In$_{2}$BPSb$_{2}$ (space group I$\bar{4}$m2); PET-OMAD-S (machine-learned potential); bulk modulus K 62 GPa
hexagonal La$_{2}$O$_{3}$ (space group P$\bar{3}$m1), uniaxial [0001] strain of -3.6%; LDA; CBM effective mass 1.19 mₑ
rock-salt PbTe (space group Fm$\bar{3}$m); PBE; Voigt–Reuss–Hill shear modulus 24.29 GPa; Young's modulus (Voigt–Reuss–Hill average) 60.28 GPa; C$_{11}$ 105.2 GPa; C$_{12}$ 5.58 GPa; C$_{44}$ 14.34 GPa [experiment: shear modulus 23.1 GPa, Young's modulus 58 GPa, C11 107.95 GPa (altaite, 298 K), C12 7.64 GPa (altaite, 298 K), C44 13 GPa (altaite, 298 K)]
chalcopyrite AgAlS2 (space group I-42d); PBEsol (remark: without LO-TO splitting); top zone-centre optical mode 435 cm-1